Calculated properties

Formula; Symmetry; System; experimental value; Method; Remark; Result
SrLa₂O₄; Cmcm; -; -; HSE; -; "computed largest gap near EF 4.070 eV; computed HOMO-LUMO gap 4.070 eV"
Li4Sr3Si2N6; C2/m; neutral Si vacancy, 45-atom cell; -; HSE; -; "computed largest gap near EF 0.914 eV; computed HOMO-LUMO gap 0.000 eV; total spin moment per cell 4 Bohr magnetons; maximum spin magnetic moment on a single atom 0.741 Bohr magnetons"
BaLaNO; Pmc2₁; neutral N self-interstitial, 32-atom cell; -; HSE; -; "computed largest gap near EF 1.422 eV; computed HOMO-LUMO gap 1.422 eV; total spin moment per cell 1 Bohr magnetons; maximum spin magnetic moment on a single atom 0.194 Bohr magnetons"
BaCaZnP₂; Cmc2₁; Sr replacing Ca, 1 in 12; -; B3PW91; -; "computed largest gap near EF 1.718 eV; computed HOMO-LUMO gap 1.718 eV"
AgBiW₂O₈; C2/m; neutral H in an interstitial position, 24-atom cell; -; HSE; -; "computed largest gap near EF 2.145 eV; computed HOMO-LUMO gap 1.736 eV; total spin moment per cell 1 Bohr magnetons"
In₄Ga₄Se₇Te; Pm; Hg replacing In (site 1 of 4), 1 in 8; -; r2SCAN+D3(BJ); -; "computed largest gap near EF 0.610 eV; computed HOMO-LUMO gap 0.000 eV"
CdHgSSe; Pmn2₁; neutral S antisite on the Se site, 32-atom cell; -; HSE; -; "computed largest gap near EF 0.915 eV; computed HOMO-LUMO gap 0.915 eV"
In₃Ga₂AlSb₆; P-4m2; Sn replacing Ga, 1 in 4; -; HSE; -; "computed largest gap near EF 0.221 eV; computed HOMO-LUMO gap 0.000 eV"
CrPO₅; Cc; neutral O vacancy (site 1 of 5), 28-atom cell; -; DD-r2SCANH; -; "computed largest gap near EF 2.117 eV; computed HOMO-LUMO gap 2.117 eV; total spin moment per cell 6 Bohr magnetons; maximum spin magnetic moment on a single atom 2.407 Bohr magnetons"
cubic CaSiO₃ perovskite; Pm-3m; -; -; GW (G₀W₀@r2SCAN); -; "computed largest gap near EF 6.511 eV; computed HOMO-LUMO gap 6.511 eV"
Ge₄HfSnO₈; P2/m; neutral Ge vacancy (site 1 of 2), 42-atom cell; -; HSE; -; "computed largest gap near EF 1.620 eV; computed HOMO-LUMO gap 1.620 eV"
BaAl₄O₇; C2/c; neutral Al vacancy (site 2 of 2), 48-atom cell; -; BEEF-vdW; -; "computed largest gap near EF 3.744 eV; computed HOMO-LUMO gap 0.113 eV"
K₂PtAs₂; C2/c; -; -; HSE; -; "computed largest gap near EF 1.051 eV; computed HOMO-LUMO gap 1.051 eV"
ordered Mg₀.₆₂₅Zn₀.₃₇₅O; R-3m; Al replacing Mg (site 1 of 3), 6.67% Al; -; HSE; -; "computed largest gap near EF 3.275 eV; computed HOMO-LUMO gap 0.000 eV"
In₆AlP₂As₅; R3m; -; -; HSE; -; "computed largest gap near EF 0.861 eV; computed HOMO-LUMO gap 0.861 eV"
CaMgGe; P4/nmm; neutral Ge self-interstitial, 48-atom cell; -; HISS; doubtful; "computed largest gap near EF 0.334 eV; computed HOMO-LUMO gap 0.334 eV"
Mg₂SiO₄; Cmc2₁; -; Mg2SiO4 (forsterite, Pnma): optical gap = 7.5 eV (single crystal, onset of absorption, possibly excitonic, band gap may be higher, optical transmission); MVS; -; "computed largest gap near EF 6.054 eV; computed HOMO-LUMO gap 6.054 eV"
WSeTe; Pmmn; neutral Se vacancy, 24-atom cell; -; HISS; -; "computed largest gap near EF 0.815 eV; computed HOMO-LUMO gap 0.815 eV"
Ca4NAsTe; Cmcm; -; -; r²SCAN; -; "computed largest gap near EF 1.080 eV; computed HOMO-LUMO gap 1.080 eV"
cubic Na₃PSe₄; I-43m; -; -; B1WC; -; "computed largest gap near EF 2.134 eV; computed HOMO-LUMO gap 2.134 eV"
InGaAl₂N₄; P3m1; -; -; DD-r2SCANH; -; "computed largest gap near EF 2.705 eV; computed HOMO-LUMO gap 2.705 eV"
MgZn₂SSe₂; I-4m2; neutral Se vacancy, 54-atom cell; -; GGA-PBEsol; -; "computed largest gap near EF 1.400 eV; computed HOMO-LUMO gap 1.400 eV"
ordered Ga₀.₄Al₀.₆N; I-4m2; -; Ga0.4Al0.6N (alloy, wurtzite, P63mc): band gap = 4.72 eV (film, 295 K, optical transmission); LC-ωPBE; -; "computed largest gap near EF 9.429 eV; computed HOMO-LUMO gap 9.429 eV"
rock salt SrO; Fm-3m; Ta replacing Sr, 1 in 16; undoped SrO (Fm-3m): band gap = 5.8 eV; DD-RSH-CAM; doubtful: the moment doesn't fit the electron count, so bands are partly filled on this k-mesh; "computed largest gap near EF 4.848 eV; computed HOMO-LUMO gap 0.000 eV; total spin moment per cell 2.25 Bohr magnetons; maximum spin magnetic moment on a single atom 1.139 Bohr magnetons"